Simulation summary

PBE+SOC gives rock-salt hafnium monocarbide (uniaxial strain ε = +0.5% along [001]) a near-Fermi-level density of states (DOS, window half-width ≈ 0.2 eV) of 0.137 states/eV per atom, an E(ε) − E(0) of 0.438 meV/atom and a stress along the uniaxial loading direction (positive for tension) of 2.288 GPa.

optB86b-vdW predicts that rock-salt indium monoselenide (Fm-3m) has a cell volume per atom of 25 A^3/atom.

LAK gives Al₃YLa₂O₉ (Cmmm) a calculated lowest direct bandgap of 4.208 eV.

PBEsol predicts that monoclinic indium germanate (-1.5% isotropic strain within the (001) plane) has a cell volume per atom of 13 A^3/atom. When unstrained In2Ge2O7 (C2/m) is measured, the volume is 12.73 Å³/atom (300 K, diffraction).

r2SCAN gives WHfO₅ (Pmm2) (-1% isotropic strain within the (001) plane) a longest O bond length in the first coordination shell of 2.092 Å and a lattice strain Δd/d_0 of the (001) planes of 0.390 %.

HSE06 predicts that TaBiPb₂O₆ (Amm2) (applied [001]–[100] shear of +1.12%) has a calculated lowest direct bandgap of 2.834 eV.

PBE+D3 gives BiPO₄ (bismuth(III) phosphate) (Cmcm) a cell volume per atom of 14 A^3/atom. In the lab, BiPO4 (P21/m) shows a volume of 13.44 Å³/atom (diffraction).

PBEsol predicts that hcp niobium metal (P6₃/mmc) has a near-Fermi-level density of states (DOS, window half-width ≈ 0.2 eV) of 1.358 states/eV per atom, a Fermi velocity averaged over the Fermi surface of 4.784 10⁵ m/s and an energy relative to fcc of -35.66 meV/atom.

LDA gives Pb₂ScKO₆ (Amm2) (remark: doubtful) a near-Fermi-level density of states (DOS, window half-width ≈ 0.2 eV) of 0.044 states/eV per atom.

PBEsol gives BSb (boron antimonide) (F-43m) a cell volume per atom of 18 A^3/atom.

RPBE gives orthorhombic tridymite (silicon dioxide) (C222₁) a calculated lowest direct bandgap of 5.745 eV. Experiment gives SiO2 (P42/mnm) an optical gap of 8.75 eV (single crystal, 290 K, optical absorption threshold).

SCAN predicts that ZnMgHF₃ (Cmcm) (remark: doubtful: it includes the strain energy of another functional's geometry) has an enthalpy of formation of -2.4 eV/atom.

HSE06@PBE gives Sr2ZnN2 (I4/mmm) (-1% biaxial strain in the (100) plane) a calculated lowest direct bandgap of 1.772 eV.

PBEsol predicts that Ga3AlN4 (P-43m) (+0.5% uniaxial strain along [111]) has a static dielectric constant κ of 10.

LDA gives HfZrO₄ (HZO) (I-4m2) a wavenumber of the lowest-lying optical phonon at the Brillouin zone centre (negative if imaginary) of 125.7 1/cm, a ⟨ε_∞⟩ of 4.320, an orientationally averaged refractive index in the long-wavelength limit of 2.078 and a birefringence (n_e − n_o) of -0.036.

rev-vdW-DF2 predicts that Bi₂MnP₂I₂ (R-3m) ((0001) in-plane biaxial strain of -1.5%, no out-of-plane cell relaxation) (remark: doubtful) has a near-Fermi-level density of states (DOS, window half-width ≈ 0.2 eV) of 0.193 states/eV per atom and a spin polarisation of the electronic states near the Fermi level of -10.63 %.